| crystal | symmetry | system | functional | remark | result | lab value |
|---|---|---|---|---|---|---|
| Ag2Nb(S2)(P2S6) | Pnma | - | BEEF-vdW | - | volume 22.7 Å³/atom | volume = 20.92 Å³/atom (diffraction) |
| alpha-cadmium phosphide | No. 137 | - | LAK | - | lattice constant a 8.941 Å; lattice constant c 12.553 Å | a = 8.75 Å (tetragonal) |
| CaMn2O4 marokite | - | - | LAK | - | longitudinal speed of sound 6.99 km/s; transverse speed of sound 4.10 km/s; Debye temperature 599 K | - |
| Li2MoO3(TeO3) | No. 14 | - | r²SCANh | - | volume 12.1 Å³/atom | volume = 12.17 Å³/atom (293 K, diffraction) |
| InAlP2 | I-42d | - | PBE0 | - | volume 22.8 Å³/atom | - |
| L10 titanium aluminide | - | - | r²SCAN+rVV10 | - | cohesive energy 4.77 eV per atom | TiAl (L1_0, P4/mmm): cohesive energy = 4.51 eV per atom |
| perovskite NaOsO3 | - | - | optB88-vdW | - | energy of formation -1.50 eV/atom | - |
| Ag5SbS4 | No. 36 | - | HSE06, corrected for spin-orbit coupling | - | energy of formation -0.18 eV/atom | - |
| Pb7Bi4Se13 | C2/m | - | r²SCAN+D3 | - | volume 29.1 Å³/atom | volume = 28.80 Å³/atom (300 K, diffraction) |
| NaLuS2 | R-3m | - | r²SCAN+D3 | - | calculated least direct gap 3.62 eV | - |
| Ag7PbP3S12 | No. 14 | - | vdW-DF3-opt2 | - | energy of formation -0.23 eV/atom | - |
| BaIn2O4 | No. 14 | on the r2SCAN structure | DD-r²SCANH with spin-orbit coupling | - | calculated band gap 3.61 eV | band gap = 2.8 eV (monoclinic, powder, diffuse reflectance) |
| tetragonal Na3SbS4 | P-421c | - | OFR2 | - | lattice constant a 7.053 Å; lattice constant c 7.213 Å | a = 7.163, c = 7.295 Å (tetragonal, synchrotron powder XRD) |
| Nb3Se5Cl7 | No. 11 | - | LAK | - | volume 26.7 Å³/atom | volume = 24.81 Å³/atom (diffraction) |
| LuAg2 | No. 139 | - | MS2 | - | energy of formation -0.32 eV/atom | - |
| zinc-blende cadmium sulfide | - | - | BEEF-vdW | - | volume 26.6 Å³/atom | volume = 24.81 Å³/atom (diffraction) |
| cubic Laves phase yttrium dialuminide | - | - | MS2 | - | energy of formation -0.56 eV/atom | formation enthalpy = -151 kJ/mol (298 K) |
| CsCl-type LuPd | No. 221 | - | MS2 | - | net moment 0.00 μB/atom | - |
| spinel zinc gallate | - | - | r2SCAN | the highest of several | LO phonon at Γ 670 cm⁻¹ | - |
| zirconium trisulfide | No. 11 | - | LDA | - | lattice constant a 5.017 Å; lattice constant b 3.576 Å; lattice constant c 8.813 Å; cell angle β 97.10 degrees | a = 5.111, b = 3.618, c = 8.973 Å (powder XRD at room temperature, on the paper's own axes) |
| tetragonal BiOCl | P4/nmm | - | PBE | the highest polar mode's | TO phonon at Γ 474 cm⁻¹ | - |
| cubic barium titanate | - | - | r2SCAN | - | energy of formation -3.41 eV/atom | BaTiO3 (P4mm): formation enthalpy = -394.8 kcal/mol |
| B2 ScCu | No. 221 | - | vdW-DF2 | - | lattice constant a 3.315 Å | a = 3.256 Å (diffraction) |
| Ni2TiIn | Fm-3m | - | r²SCAN0 | - | net moment 0.26 μB/atom | - |
| C14 TiMn2 | - | - | LAK | in its own antiferromagnetic order | net moment 0.00 μB/atom | - |
| chromium gallium carbide | No. 194 | - | BLYP | - | bulk modulus 138 GPa | bulk modulus = 188 GPa (powder, synchrotron XRD in a diamond anvil cell to 50 GPa) |
| strontianite (strontium carbonate) | - | - | PET-OMATPES (a learned potential that was trained on r²SCAN), at its own relaxed structure and not DFT's | - | energy of formation -2.42 eV/atom | formation enthalpy = -291.9 kcal/mol, or -2.532 eV/atom (strontianite, 298 K) |
| rock-salt europium telluride | - | - | revPBE+D3 | - | spin moment of Eu 6.82 μB | ordered moment = 6.94 μB (NaCl type, for Eu, extrapolated to 0 K) |
| LiAlSi2O6 | C2/c | - | PBE0 | - | elastic constant C33 280 GPa; elastic constant C44 103 GPa; elastic constant C66 79.1 GPa | - |
| Cs2AgVS4 | No. 70 | - | r²SCAN-L | - | lattice constant a 5.874 Å; lattice constant b 14.057 Å; lattice constant c 24.293 Å | a = 5.846, b = 13.943, c = 24.241 Å (diffraction, on the paper's own axes) |
| K2EuGeSe5 | No. 14 | - | BLYP | it relaxed far from the starting structure | spin moment of Eu 6.78 μB | - |
| rutile magnesium fluoride | No. 136 | - | r²SCAN+rVV10 | - | elastic constant C33 212 GPa; elastic constant C44 57.4 GPa; elastic constant C66 105 GPa | C33 = 201 GPa (single crystal), C44 = 55.2 GPa (single crystal, 298 K, ultrasonic pulse), C66 = 96 GPa (single crystal) |